First-principles data

Formula, Space group, System, Theory, Remark, Result, measured
Al2SeS, #156, +1.6% biaxial strain in the (0001) plane, GW (G0W0 from PBE), -, calculated band gap Eg 2.13 eV, -
HgGeO3, #155, -, WC, -, volume 11.8 Å3/atom, -
Li2GeS3, Cmc21, -, rSCAN, -, enthalpy of formation -1.05 eV/atom, -
K2ZrWSe6, #123, -, PET-MAD-S 1.6 (machine-learned potential), -, C44 20.79 GPa, -
MgSn5O6, Pm, -, r²SCAN+D3(BJ), -, minimum first-shell distance around Mg 1.949 Å; largest Mg–ligand distance in the first coordination shell 2.042 Å, -
HfTiZr2O8, I-42m, +1.5% uniaxial strain along [001], PET-OMat-S (machine-learned potential), -, strain energy Es 1.927 meV atom⁻¹; axial stress under uniaxial loading (tensile positive) 3.539 GPa, -
Ba3Fe2O5F2, #139, -, PBE+U, -, unit-cell parameter a 4.005 Å; length of lattice vector c 22.93 Å, -
Ga2AlN3, #8, -, PBE, -, effective mass of electrons 0.21 m0, -
Li3Ag3F5Br, #156, -, PBEsol, -, volume 12.2 Å3/atom, -
Li2MnTa3O8, #160, +1% uniaxial strain along [0001], PBE, -, electronic DOS in a window of about ±0.4 eV centered on the Fermi energy 0.292 states/eV per atom; spin polarisation of the electronic states near the Fermi level 5.95 %; maximum local spin moment 4.419 μB; strain energy Es 0.409 meV atom⁻¹; axial stress under uniaxial loading (tensile positive) 1.160 GPa, -
NaAg2, #227, at 2.5 GPa, MACE-MPA-0 (machine-learned potential), -, volume 20.8 Å3/atom, NaAg2 (Fd-3m) at ambient pressure: volume 20.72 Å³/atom (diffraction)
Si7C, #156, on the lattice of Ge7C, LDA, -, calculated band gap Eg 0.00 eV, -
CuSe2O5, C2/c, -, r²SCAN+D3(BJ), not the ground state, minimum first-shell distance around Se 1.676 Å; largest Se–ligand distance in the first coordination shell 1.838 Å, -
Sr2HfZrO6, #123, -, r2SCAN, -, enthalpy of formation -3.58 eV/atom, -
cubic LaAlO3, #221, +1.12% shear strain between [001] and [110], PBE, -, average nearest-neighbor distance 2.062 Å; minimum first-shell distance around O 1.906 Å; largest O–ligand distance in the first coordination shell 1.906 Å, -
NaCrO2, #12, +3.38% shear strain between [010] and [001], r2SCAN, -, maximum local spin moment 2.827 μB; strain energy Es 2.514 meV atom⁻¹; shear stress 2.348 GPa, -
GaVC2, P3m1, -, r2SCAN, doubtful: it relaxed to a cell whose proportions differ from the given one's by over 8%, volume 12.0 Å3/atom, -
ZrTe2, #164, "+2% biaxial strain in the (0001) plane, other dimensions held", LDA, without LO-TO splitting, highest-frequency Γ mode without LO–TO splitting 214 cm⁻¹, -
GdZnTl, #194, -, LDA, -, total magnetic moment per atom 2.41 μB per atom, -
Pb2SnNbO6, #123, -, PBEsol, -, calculated density 8.889 g/cc; average nearest-neighbor distance 2.184 Å; unit-cell parameter a 5.760 Å; length of lattice vector c 4.065 Å; mean distance d_avg of the 6 nearest atoms from the Sn site 2.061 Å, -
Ga3InAs3Sb, #8, -, GFN1-xTB (tight binding), -, min. optical phonon freq. at Γ (imag. as negative) 22.31 cm⁻¹, -
Co2GeSi, #31, -, PBEsol, -, volume 12.0 Å3/atom, -
Ge2S3Se, #156, -, r²SCAN+rVV10, -, electronic DOS in a window of about ±0.4 eV centered on the Fermi energy 0.117 states/eV per atom, -
SnSi4Ge5, Cm, "+2.4% uniaxial strain along [001], other dimensions held", GFN1-xTB (tight binding), -, "calculated direct gap Eg,dir 0.715 eV", -
MgIrP2, #160, -, MACE-MPA-0 (machine-learned potential), doubtful: it relaxed to a cell whose proportions differ from the given one's by over 8%, volume 20.5 Å3/atom, -
CrFeO3, R-3, +1.2% uniaxial strain along [0001], PBE, -, unit-cell parameter a 5.013 Å; length of lattice vector c 13.89 Å; calculated density 5.137 g/cc; average nearest-neighbor distance 1.942 Å; minimum first-shell distance around O 1.939 Å; largest O–ligand distance in the first coordination shell 2.251 Å, unstrained CrFeO3 (R-3c): density 5 g/cm³
Ta2O5, #59, -0.5% biaxial strain in the (100) plane, r²SCAN+D3(BJ), -, effective mass of electrons 0.49 m0, -
orthorhombic Ni2Si, -, -3% biaxial strain in the (001) plane, PET-MAD-S 1.6 (machine-learned potential), -, volume 10.2 Å3/atom, unstrained Ni2Si (Pnma): volume 10.92 Å³/atom (diffraction)
Al2WHfN4, #156, -, r2SCAN, -, electronic DOS in a window of about ±0.4 eV centered on the Fermi energy 0.234 states/eV per atom, -
MgZnO2, P3m1, +1% biaxial strain in the (0001) plane, PBE, -, ε(0) 8.1, -
cubic double perovskite ScPb2SbO6, -, -, PBE, -, volume 13.7 Å3/atom, -
TaMoB2, #166, -, vdW-DF-cx, -, electronic DOS in a window of about ±0.2 eV centered on the Fermi energy 0.326 states/eV per atom; average band velocity magnitude at EF 5.254 10⁵ m/s, -